1. Al2Lu3Y3O2 (Fmmm): WC DOS within ~0.4 eV of EF 0.583 states/eV per atom
2. Fe3Ga (Immm), +2% uniaxial strain along [010], other dimensions held: DFT-r2SCAN mean nearest-neighbour distance 2.481 angstrom, minimum distance from Fe to its nearest neighbors 2.457 angstrom, maximum distance from Fe to its first-shell neighbors 3.073 angstrom
3. Sn2Mg2Sr (I4/mmm): vdW-DF-cx (remark: without LO-TO splitting) highest optical phonon frequency at Γ 265 cm^-1
4. CuZr2As4 (P-4m2): DFT-HSE06 average volume per atom 18.4 A^3/atom
5. Zn3CdSe3Te (Pmm2): DFT (LDA) (remark: without LO-TO splitting) highest optical phonon frequency at Γ 230 cm^-1
6. ZrGeO4 (I41/a), -1.6% biaxial strain in the (100) plane: DFT-HSE06 (remark: without LO-TO splitting) highest optical phonon frequency at Γ 824 cm^-1 [lab value: unstrained ZrGeO4 (I41/a): highest zone-centre phonon = 802 cm⁻¹ (powder, Raman spectroscopy)]
7. SnZn2Te4 (I-4): WC ΔEf -0.25 eV atom⁻¹
8. 4H-Ge (P63/mmc), -2.4% uniaxial strain along [11-20], other dimensions held: DFT (LDA) (remark: without LO-TO splitting) highest optical phonon frequency at Γ 298 cm^-1 [lab value: unstrained Ge (diamond, Fd-3m): highest zone-centre phonon = 300.7 cm⁻¹ (single crystal, 298 K, Raman scattering)]
9. GaCd2AgTe4 (I-42m): DFT-r2SCAN lowest optical phonon frequency at Γ (imaginary shown as negative) 32.41 cm^-1
10. Li2CaS2 (P-3m1): rev-vdW-DF2 Debye temperature ΘD from the average sound velocity 517.9 K
11. MnCu2Ba2O2Se2 (I4/mmm): DFT-HSE06 total magnetic moment per atom 0.56 μB/atom
12. HgCsRbTe (F-43m): PET-OMat-S (machine-learned potential) GH 6.78 GPa, modulus of elasticity (Hill average) 16.85 GPa, elastic modulus C11 18.07 GPa, elastic modulus C12 7.38 GPa, elastic modulus C44 7.94 GPa, Hill-averaged Poisson ratio 0.243
13. Ni6Y2B (Fm-3m): optB86b-vdW calculated band gap 0.00 eV
14. NaBiZr2O6 (R3): WC calculated minimum direct band gap 3.360 eV
15. AgYSr2F8 (I4/mmm): DFT-PBEsol bulk elastic modulus 78 GPa
16. AuKTe2 (P4/mbm), on the lattice of KAuSe2: DFT-PBEsol lowest optical phonon frequency at Γ (imaginary shown as negative) 30.10 cm^-1
17. ordered SnS0.5Te1.5 (P-3m1): DFT-HSE06 DOS within ~0.4 eV of EF 0.427 states/eV per atom
18. HfTi4C4 (I4/m): RPA@r²SCAN ΔEf -0.87 eV atom⁻¹
19. PbPdPt (C2/m): r²SCAN+SOC ΔEf -0.11 eV atom⁻¹
20. Te2P2Se (R-3m): rev-vdW-DF2 (remark: doubtful: the gap is so narrow that the bands may be inverted) conduction-band effective mass 0.07 m_0
21. ZnPbCs2F6 (Fm-3m), on the lattice of Rb2PbZnF6: HSE06+BSE binding energy of the lowest Q = 0 exciton 1.056 eV, lowest bright exciton energy 5.562 eV, BSE refractive index at 589 nm 1.778
22. LaNiCu2 (R-3m): SCAN average volume per atom 17.9 A^3/atom
23. TiK2TeO6 (Fm-3m): DFT-PBEsol longitudinal wave speed cL in a polycrystal 8.146 km s⁻¹, shear sound speed (polycrystalline) 4.915 km s⁻¹, Debye temperature ΘD from the average sound velocity 707.6 K
24. Ga3AlBa2Se8 (Pm): DFT-PBEsol longitudinal wave speed cL in a polycrystal 3.286 km s⁻¹, shear sound speed (polycrystalline) 1.855 km s⁻¹, Debye temperature ΘD from the average sound velocity 202.2 K
25. CaN6 (Fddd), on the lattice of SrN6: DFT-HSE06 calculated band gap 4.64 eV
26. NaIrS2 (R-3m): DFT-PBEsol lowest optical phonon frequency at Γ (imaginary shown as negative) 119.3 cm^-1
27. Al2GaN3 (P4/nmm): DFT-PBEsol calculated minimum direct band gap 2.392 eV [lab value: Al2GaN3 (alloy, P63mc): band gap = 4.87 eV (film, optical transmittance and reflectance)]
28. Hf2CS (R-3m): DFT-HSE06 (remark: doubtful: it includes the strain energy of another functional's geometry) ΔEf -1.38 eV atom⁻¹
29. Cd3MgS2Se2 (R3m), at 4.5 GPa: DFT-PBEsol (remark: without LO-TO splitting) highest optical phonon frequency at Γ 348 cm^-1
30. Ba3SrO4 (Pm-3m): ωB97X calculated minimum direct band gap 8.390 eV
31. Sc2InAlN4 (Pm): DFT-PBEsol bulk elastic modulus 142 GPa
32. PbLaSbO6 (P312), +1% biaxial strain in the (11-20) plane: SOGGA11 average ε∞ 3.966, n_avg (long-wavelength limit, mean over directions) 1.991